{"compound": "ZnSiAs2", "space_group": "P4/mmm", "method": "DFT (r2SCAN)", "remark": "doubtful", "average electron speed at the Fermi level [10⁵ m/s]": 10.29}
{"compound": "Pd2TeSeS2", "system": "2D sheet, -1% biaxial strain in its plane", "method": "DFT (r2SCAN)", "remark": "doubtful: it includes the strain energy of another functional's geometry", "strain energy Es [meV/atom]": -0.674}
{"compound": "Cd2SSe", "space_group": "P3m1", "method": "DFT (PBE)", "cell volume per atom [Å3/atom]": 27.9}
{"compound": "CoNi3O4", "space_group": "P2/m", "system": "-0.75% uniaxial strain along [100]", "method": "PET-OMat-S (machine-learned potential)", "cell volume per atom [Å3/atom]": 9.5}
{"compound": "BaAl2HfO6", "space_group": "P4/mmm", "method": "DFT (PBE)", "remark": "doubtful: it includes the strain energy of another functional's geometry", "E_f [eV per atom]": -2.83}
{"compound": "SrTiO3", "space_group": "P6_3/mmc", "system": "+3.6% biaxial strain in the (0001) plane", "method": "DFT (PBE)", "effective mass of electrons [m₀]": 0.68, "lab value": "SrTiO3 (Pm-3m): electron mass = 1.5 mₑ (a cyclotron mass, at a low temperature, by quantum oscillations, on electron-doped single crystals)"}
{"compound": "K3W4N12", "space_group": "Im-3m", "system": "at 8 GPa", "method": "DFT (PBEsol)", "D(E) averaged from about 0.4 eV below to about 0.4 eV above EF [states/eV per atom]": 0.703}
{"compound": "Ba2ScSbO6", "space_group": "P4/mmm", "system": "P4/mmm order with 67% unlike pairs", "method": "r2SCAN0", "remark": "doubtful: it includes the strain energy of another functional's geometry", "energy difference ΔE with respect to the Fm-3m ordered configuration [meV/atom]": 39.11}
{"compound": "NbBiBr", "space_group": "P3m1", "method": "rev-vdW-DF2", "cell volume per atom [Å3/atom]": 25.7}
{"compound": "Ga3AlO6", "space_group": "Cm", "system": "-0.75% uniaxial strain along [001]", "method": "HSE06@PBE", "theoretical smallest direct gap [eV]": 4.282, "lab value": "Al0.5Ga1.5O3 (alloy, monoclinic beta, C2/m): band gap = 5.15 eV (film, XPS energy loss onset)"}
{"compound": "Pb3CdTaP4", "space_group": "P-43m", "system": "at 8 GPa", "method": "DFT (PBEsol)", "length of lattice vector a [angstrom]": 6.053, "D_calc [g cm⁻³]": 7.777, "mean NN distance [angstrom]": 2.522, "average distance from the Cd site to its 10 nearest neighbors [angstrom]": 2.990}
{"compound": "TaNbO5", "space_group": "Pmn21", "system": "-1.5% biaxial strain in the (001) plane", "method": "DFT (PBEsol)", "theoretical bandgap energy [eV]": 1.96}
{"compound": "L12 PdAu3", "space_group": "Pm-3m", "method": "DFT (PBEsol)", "D_calc [g cm⁻³]": 17.47, "mean NN distance [angstrom]": 2.861, "length of lattice vector a [angstrom]": 4.047, "average distance from the Pd site to its 12 nearest neighbors [angstrom]": 2.861}
{"compound": "TaSiC2", "space_group": "P63mc", "method": "DFT (PBE)", "remark": "without LO-TO splitting", "highest-frequency Γ mode without LO–TO splitting [1/cm]": 713}
{"compound": "α-Ga2O3", "space_group": "R-3c", "system": "-0.5% biaxial strain in the (11-20) plane", "method": "DFT (PBE)", "theoretical bandgap energy [eV]": 2.39, "lab value": "unstrained Ga2O3 (α, corundum, R-3c): band gap = 5.1 eV"}
{"compound": "Pb4SSeTe2", "space_group": "C2/m", "method": "LAK", "remark": "doubtful: it includes the strain energy of another functional's geometry", "E_f [eV per atom]": -0.48}
{"compound": "delta-MoN", "space_group": "P6_3mc", "system": "+2.4% biaxial strain in the (0001) plane", "method": "DFT (PBE)", "cell volume per atom [Å3/atom]": 10.5, "lab value": "unstrained MoN (P63mc): volume = 10.01 Å³/atom (diffraction)"}
{"compound": "Al3P2N", "space_group": "Cmc21", "method": "DFT (LDA)", "theoretical smallest direct gap [eV]": 1.981}
{"compound": "ThAl", "space_group": "Cmcm", "method": "DFT (r2SCAN)", "length of lattice vector a [angstrom]": 4.489, "unit-cell edge length b [angstrom]": 11.46, "lattice parameter c [angstrom]": 4.183, "D_calc [g cm⁻³]": 7.999, "mean NN distance [angstrom]": 2.911, "lab value": "a = 4.42 Å (on the paper's own axes), density = 8.111 g/cm³ (X-ray density)"}
{"compound": "Hg4TeSe3", "space_group": "P-43m", "method": "Stillinger-Weber (force field)", "Hill shear modulus [GPa]": 17.40, "E_Hill [GPa]": 46.68, "C11 [GPa]": 66.40, "C12 [GPa]": 40.34, "C44 [GPa]": 21.12, "VRH Poisson's ratio": 0.341}
{"compound": "Pt3Fe", "space_group": "Cmmm", "system": "+4.5% biaxial strain in the (001) plane, other dimensions held", "method": "DFT (PBE)", "D(E) averaged from about 0.2 eV below to about 0.2 eV above EF [states/eV per atom]": 1.041, "DOS spin polarization near EF [%]": -36.42, "maximum site-projected spin moment [μB]": 3.348, "lab value": "unstrained Pt3Fe (phase not stated): ordered moment = 3.3 μB (for Fe)"}
{"compound": "V3S4", "space_group": "P6_3/m", "method": "DFT (PBE)", "cell volume per atom [Å3/atom]": 16.6, "lab value": "volume = 16.89 Å³/atom (100 K, diffraction)"}
{"compound": "B1 GeC", "system": "+1.5% biaxial strain in the (001) plane", "method": "DFT (PBEsol)", "D(E) averaged from about 0.2 eV below to about 0.2 eV above EF [states/eV per atom]": 0.433, "average electron speed at the Fermi level [10⁵ m/s]": 6.927, "strain energy Es [meV/atom]": 4.031, "avg. in-plane stress (+ = tension) [GPa]": 4.744}
{"compound": "Re2SSe3", "space_group": "Cm", "method": "rev-vdW-DF2", "E_f [eV per atom]": -0.35}
{"compound": "ZrS2", "space_group": "Pca21", "method": "HSE06@PBE", "theoretical bandgap energy [eV]": 1.89, "lab value": "ZrS2 (P-3m1): band gap = 1.78 eV (single crystal, optical absorption)"}
{"compound": "rutile NiF2", "space_group": "P42/mnm", "system": "+1.6% biaxial strain in the (001) plane", "method": "DFT (PBE)", "effective mass of electrons [m₀]": 2.15}
{"compound": "Pb2SSe", "system": "2D sheet", "method": "AM05", "remark": "doubtful", "effective mass of electrons [m₀]": 0.15}
{"compound": "Ba2TaSnO6", "space_group": "P4/mmm", "method": "SevenNet-l3i5 (machine-learned potential)", "compression modulus [GPa]": 102}
{"compound": "MgCdZn4O6", "space_group": "P2/m", "system": "-1.6% biaxial strain in the (001) plane", "method": "MACE-MPA-0 (machine-learned potential)", "strain energy Es [meV/atom]": 4.805, "avg. in-plane stress (+ = tension) [GPa]": -4.661}
{"compound": "Pb3Si5", "space_group": "Pmm2", "method": "DFT (PBEsol)", "D_calc [g cm⁻³]": 5.955, "mean NN distance [angstrom]": 2.484, "length of lattice vector a [angstrom]": 3.982, "unit-cell edge length b [angstrom]": 4.240, "lattice parameter c [angstrom]": 12.58, "average distance from the Pb site to its 4 nearest neighbors [angstrom]": 2.775}
{"compound": "Ge2CO6", "space_group": "C222", "method": "DFT (PBEsol)", "remark": "doubtful", "harmonic mean of the directional hole effective masses [m₀]": 3.362}
{"compound": "AlB7P8", "space_group": "P-6m2", "method": "PBE+D3(BJ)", "theoretical bandgap energy [eV]": 0.64}